Q: What does LDA give for Ge2Al2S5 (space group P-3m1)?
A: The elastic constant C44 is 15.92 GPa and the Poisson's ratio (Hill average) is 0.311.

Q: What does PBE+D3(BJ) give for NbMoSSe3 (space group No. 156)?
A: The formation energy is -0.82 eV/atom.

Task: estimate the rigid-ion Morse (force field) result for magnesium oxide (MgO) (space group No. 136) (remark: without LO-TO splitting).
Answer: highest zone-center phonon 679 cm-1
Experimentally, MgO (rocksalt, Fm-3m) has a highest zone-centre phonon of 396.5 cm⁻¹ (single crystal, 295 K, infrared reflectance).

Task: estimate the PBEsol result for ScYAl2O6 (space group No. 123).
Answer: calculated smallest direct gap 2.475 eV

Q: What does PBE give for manganese(II) oxide (MnO) (space group No. 166)?
A: The volume is 10.9 Å³/atom.
In the lab, MnO (Fm-3m) shows a volume of 10.97 Å³/atom (diffraction).

Q: What does vdW-DF-cx give for ScY2AlN4 (space group No. 65) (remark: without LO-TO splitting)?
A: The highest zone-center phonon is 665 cm-1.

Task: estimate the PBE result for ZrHf3Si4 (space group Pmm2) (at 6 GPa).
Answer: longest distance from Si to its first shell of neighbours 3.023 Å and change in volume -5.349 %

Q: What does PBE+U give for TlAu2CrF6 (space group No. 225)?
A: The formation energy is -1.63 eV/atom.

Q: What does GW (G0W0 from PBE) give for K2TaNbO6 (space group No. 99) (under biaxial strain of +2% in the (001) plane, other dimensions fixed)?
A: The calculated smallest direct gap is 3.385 eV.

Task: estimate the PET-MAD-S 1.6 (machine-learned potential) result for In3GaP4 (space group Cm).
Answer: formation energy -0.39 eV/atom

Task: estimate the PBE result for ordered Hf0.25Ti0.75O2 (space group No. 10) (-1% isotropic strain within the (001) plane).
Answer: volume 11.1 Å³/atom

Task: estimate the PBEsol0 result for MgZnSSe (space group No. 156) (uniaxially strained by +0.8% along [0001]).
Answer: calculated band gap 3.62 eV

Q: What does SevenNet-l3i5 (machine-learned potential) give for ordered Hf0.5Zr0.5O2 (space group No. 65) (under biaxial strain of +1.5% in the (001) plane, other dimensions fixed)?
A: The energy relative to the unstrained cell is 7.434 meV/atom and the mean in-plane stress, positive in tension is 5.869 GPa.

Task: estimate the PBEsol result for B1 sodium iodide (+1.2% isotropic strain within the (001) plane).
Answer: lowest optical phonon at the zone centre (negative if imaginary) 106.3 cm⁻¹, mean electronic relative permittivity 3.450, long-wavelength refractive index (mean over directions) 1.857 and birefringence (extraordinary less ordinary index) 0.000
In experiments on NaI (Fm-3m), the refractive index is 1.775 (undoped). In experiments on unstrained NaI (NaCl type, Fm-3m), the electronic permittivity is 2.91.

Task: estimate the rev-vdW-DF2 result for cubic double perovskite BYNO (-1% isotropic strain within the (111) plane) (remark: doubtful: the result may have an error that comes from the set-up or the analysis).
Answer: electron effective mass 0.64 m_e

Task: estimate the r²SCAN result for calcite lutetium borate (space group No. 167) (-1% isotropic strain within the (0001) plane).
Answer: strain normal to the (0001) plane 1.237 %

Task: estimate the PET-MAD-S 1.6 (machine-learned potential) result for MgHg2SeTe2 (space group P3m1).
Answer: lowest optical phonon at the zone centre (negative if imaginary) 10.84 cm⁻¹

Task: estimate the SevenNet-l3i5 (machine-learned potential) result for BiRuO3 (space group No. 161).
Answer: elastic constant C44 54.86 GPa, Poisson's ratio (Hill average) 0.369, longitudinal speed of sound in a polycrystal 4.537 km/s, transverse speed of sound in a polycrystal 2.066 km/s and elastic Debye temperature 296.3 K

Q: What does LDA give for Pb2Si (space group No. 44) (uniaxially strained by -1.5% along [100])?
A: The volume is 32.5 Å³/atom.

Q: What does PBEsol give for Ni2AuAg (space group No. 25)?
A: The density of states within about 0.2 eV of the Fermi level is 1.173 states/eV per atom, the mean Fermi velocity is 2.360 10⁵ m/s, the spin polarisation near the Fermi level is -60.75 % and the largest spin moment on one atom is 0.361 μB.

Q: What does revPBE give for NaNbS3 (space group R3c)?
A: The calculated smallest direct gap is 0.814 eV.

Task: estimate the PBE result for a sheet of WNbTe4 (+4% biaxial strain in its plane).
Answer: work function 4.90 eV

Q: What does PET-OMat-S (machine-learned potential) give for Mn2GeMoO7 (space group No. 8) (-2% isotropic strain within the (001) plane)?
A: The volume is 13.5 Å³/atom.

Q: What does PBE+D4 give for AuGaOSe (space group No. 25) (P = 2 GPa)?
A: The density of states within about 0.2 eV of the Fermi level is 0.409 states/eV per atom.

Task: estimate the PBE result for Li2VInO4 (space group No. 10).
Answer: formation energy -1.92 eV/atom

Task: estimate the MACE-MPA-0 (machine-learned potential) result for AuCuPd (space group No. 10) ([100], [010] shear strain component = +2.4%).
Answer: energy relative to the unstrained cell 1.601 meV/atom and shear stress 1.390 GPa

Task: estimate the r²SCAN result for Sr2LaRuO6 (space group R-3).
Answer: magnetic moment 0.30 μB/atom

Task: estimate the SevenNet-0 (machine-learned potential) result for VZn3 (space group No. 221).
Answer: bulk modulus 119 GPa

Q: What does PBEsol give for Pd3NiGe4 (space group No. 6) (P = 10 GPa)?
A: The lattice constant a is 5.528 Å, the lattice constant b is 3.470 Å, the lattice constant c is 5.974 Å, the density is 9.688 g/cm³, the mean distance to the nearest neighbour is 2.402 Å and the shortest distance from Ge to its first shell of neighbours is 2.374 Å.

Q: What does PBE give for Li3Ag3Sn2 (space group No. 25) (+1% isotropic strain within the (001) plane)?
A: The density of states within about 0.2 eV of the Fermi level is 0.265 states/eV per atom, the energy relative to the unstrained cell is 0.945 meV/atom and the mean in-plane stress, positive in tension is 0.849 GPa.

Q: What does MACE-MPA-0 (machine-learned potential) give for GdYO2 (space group No. 160)?
A: The bulk modulus is 83 GPa.

Task: estimate the LDA result for gamma-germanium telluride.
Answer: energy relative to the rocksalt structure 61.64 meV/atom